DFT results

formula, symmetry, system, theory, remark, calculated Eg^dir [eV], measured
hexagonal Lu2CN2O2, "P63/mmc, hexagonal", -, HSE06, -, 5.174, -
monoclinic Sc2Si2S7, "C2/m, monoclinic", -, r2SCAN, -, 2.090, -
tetragonal Ga2Se3, "I41md, tetragonal", (001) plane strained biaxially by -1.2%, HSE06, -, 2.776, "unstrained Ga2Se3 (α, sphalerite, F-43m): smallest direct gap = 2.1 eV"
Mg4SnTe5, Immm, -, r²SCAN+SOC, -, 1.141, -
monoclinic Ca2CN2BrI, "Cm, monoclinic", -, PBEsol, -, 3.902, -
rhombohedral Ti2Pt2SnSi, "R3m, rhombohedral", -, WC, -, 1.084, -
hexagonal SrAl2O4, "P6322, hexagonal", -, HSE06, -, 5.360, SrAl2O4 (P21): band gap = 6.5 eV
orthorhombic Sn2OFBr, "Cmme, orthorhombic", -, DSH, doubtful: the cell's symmetry or starting geometry may have kept it from a lower structure, 3.095, -
trigonal SrMg2N2, "P-3m1, trigonal", -, HSE06, -, 2.925, -
monoclinic Sr2AgAuO4, "C2/m, monoclinic", (100) plane strained biaxially by +0.5%, r²SCAN+rVV10, -, 1.302, -
rhombohedral BiSnSbTe4, "R3m, rhombohedral", -, DD-PBE0, -, 0.439, -
CsRbAu2Te2Se4, C2, -0.5% uniaxial strain along [100], r2SCAN, -, 1.549, -
cubic Rb2SeBr6, "Fm-3m, cubic", in the Rb2SeCl6 lattice, HSE06, -, 2.675, -
MgSiO3 post-perovskite, Cmcm, -1% uniaxial strain along [010], RS-DDH, -, 8.395, "unstrained MgSiO3 (enstatite, Pbca): band gap = 8.8 eV (300 K, normal-incidence specular reflectance)"
rhombohedral BaSnS3, "R-3c, rhombohedral", -, r²SCANh+SOC, -, 0.939, -
orthorhombic SiGe, "I212121, orthorhombic", -, evGW@r²SCAN, -, 1.050, -